Simulation summary

Formula  Space group  System  Functional  Lattice thermal conductivity along c at 300 K by the Boltzmann equation in PBEsol [W/(m K)]  measured
ordered CaTe₀.₅S₀.₅  R3m  temperature: 300, grain: 20  DFT-PBEsol  0.80  -
zinc blende magnesium telluride  -  temperature: 300  DFT-PBEsol  10.73  -
ceria (CeO₂)  -  temperature: 300  DFT-PBEsol  15.25  thermal conductivity 14.1 W/(m K) (polycrystal, 95% dense, 295 K)
ZnRh2O4  Fd-3m  temperature: 300  DFT-PBEsol  45.29  -